compound & space group & system & theory & remark & result & measured \\
\hline
Gd$_{2}$Hf$_{4}$O$_{11}$ & Cm & - & DFT (r2SCAN) & - & atomic volume 12.2 Å³/atom & - \\
CdGaRb$_{2}$Se$_{4}$Tl & P2$_{1}$2$_{1}$2$_{1}$ & temperature: 300 & DFT (r2SCAN) & - & r2SCAN Boltzmann-transport lattice thermal conductivity κ$_{l}$ along the best-conducting direction at 300 K 0.32 W/m-K; lattice contribution to the thermal conductivity at 300 K (directional average, single isotope per element, r2SCAN + BTE) 0.24 W/m-K; four-phonon (4ph) share of scattering among the phonons responsible for heat transport at 300 K from the Peierls–Boltzmann equation in r2SCAN 19.4 %; phonon mean-free-path at a normalised accumulated thermal conductivity of 0.5 at 300 K (Peierls–Boltzmann equation, r²SCAN) 2.8 nm; lattice thermal conductivity along the a axis at 300 K from the Boltzmann transport equation with r2SCAN 0.20 W/m-K; lattice thermal conductivity along the b axis at 300 K (BTE, r2SCAN) 0.32 W/m-K & - \\
AsCd$_{2}$In$_{6}$P$_{9}$Sn$_{2}$ (100) & C2 & - & r²SCAN+rVV10 & - & γ$_{surf}$ 0.85 J m-2 & - \\
S$_{2}$Si & I2$_{1}$3 & - & DFT (r2SCAN) & - & highest Γ-point phonon frequency without LO–TO splitting 576 1/cm; Raman shift of the strongest line from 120 to 400 cm⁻¹ 367 1/cm; scattering efficiency S of the strongest band at Raman shifts from 120 to 400 cm⁻¹ 430.4 10⁻⁹ per cm and steradian; integrated intensity of the strongest Raman peak between 120 and 400 cm⁻¹ relative to the whole spectrum 33 %; total Raman efficiency S$_{tot}$ in the 120–400 cm⁻¹ window without LO lines 847.1 10⁻⁹ per cm and steradian & S2Si (bulk chain structure of edge-sharing tetrahedra, Ibam): highest zone-centre phonon 630 cm⁻¹ (Raman) \\
InKS$_{4}$Sc$_{2}$ & P2/m & - & DFT (r2SCAN) & - & atomic volume 22.8 Å³/atom & - \\
BMg$_{3}$N$_{3}$ & P6$_{3}$/mmc & - & r²SCAN+rVV10 & - & formation energy per atom -1.06 eV per atom & - \\
Ca$_{4}$FN$_{2}$ & P4/mmm & - & DFT (r2SCAN) & - & maximum magnetic moment on an individual atom 0.11 μB; magnetic polarization J 0.09 T; abs((N_↑ − N_↓)/(N_↑ + N_↓)) at E$_{F}$ 77 % & - \\
As$_{4}$LaSn$_{3}$ & R$\bar{3}$m & - & DFT (r2SCAN) & - & formation energy per atom -0.41 eV per atom & - \\
C$_{2}$FeLa (102) & Amm2 & - & DFT (r2SCAN) & - & γ$_{surf}$ 1.38 J m-2 & - \\
Cu$_{4}$Li$_{2}$Te$_{8}$TiW & I$\bar{4}$m2 & - & hybrid DFT (HSE06) & - & calculated band-gap energy 1.09 eV & - \\
Dy2NiCu3Si4 & P-4m2 & - & DFT (r2SCAN) & 4f moments left out & net spin moment 0.00 μB/atom & - \\
As$_{4}$CdGa$_{6}$Se$_{4}$ & F$\bar{4}$3m & - & DD-r²SCANH with spin-orbit coupling & - & DD-r²SCANH direct–fundamental gap difference E$_{g}$,dir − E$_{g}$ 0.00 eV & - \\